First-principles data

Q: What does r2SCAN+U give for monoclinic In1 O9 V3 (#15)?
A: The computed Eg is 3.10 eV.

Q: What does HSE06 give for KNa4Cl5 (R-3m)?
A: The computed Eg is 6.57 eV.

Task: estimate the r2SCAN result for Li3AgF6 (R3).
Answer: computed Eg 1.34 eV

Q: What does HSE06 give for NiAs2 (C2/c)?
A: The computed Eg is 1.21 eV.
Experiment gives NiAs2 (β, rammelsbergite, marcasite type, Pnnm) a band gap of 0.05 eV (ceramic, thermal gap, approximate, from data at 400-500 K, resistivity vs temperature).

Task: estimate the HSE06 result for InSbS3 (P21/m).
Answer: computed Eg 1.39 eV

Task: estimate the HSE06 result for monoclinic O12 Pr5 Ru2 (#12) (remark: 4f levels left out).
Answer: computed Eg 1.99 eV

Q: What does HSE06 give for monoclinic barium tetrafluoroborate (#12)?
A: The computed Eg is 10.63 eV.

Task: estimate the r2SCAN result for rhombohedral Co3 Ga2 Mn3 (#160).
Answer: computed Eg 0.00 eV

Q: What does HSE06 give for monoclinic Ag1 Br4 I1 (#15)?
A: The computed Eg is 2.86 eV.

Q: What does HSE06 give for trigonal tungsten sulfoselenide (#164)?
A: The computed Eg is 1.30 eV.
Experimentally, WSeS (P3m1) has an optical gap of 1.9 eV (film, 1 layer, 0 K, photoluminescence).

Q: What does HSE06 with spin-orbit coupling give for AgInSnS4 (Imma)?
A: The computed Eg is 1.45 eV.

Task: estimate the HSE06 result for trigonal Cl6 V1 Zr1 (#162).
Answer: computed Eg 2.51 eV

Q: What does HSE06 give for orthorhombic barium thiosilicate (#62)?
A: The computed Eg is 4.10 eV.

Q: What does PBEsol give for orthorhombic B1 Co1 Mo1 (#62)?
A: The computed Eg is 0.00 eV.

Q: What does HSE06 give for Ba3P14 (P21/c)?
A: The computed Eg is 2.38 eV.

Task: estimate the evGW0 result for Cs2AgAlF6 (Fm-3m).
Answer: computed Eg 8.12 eV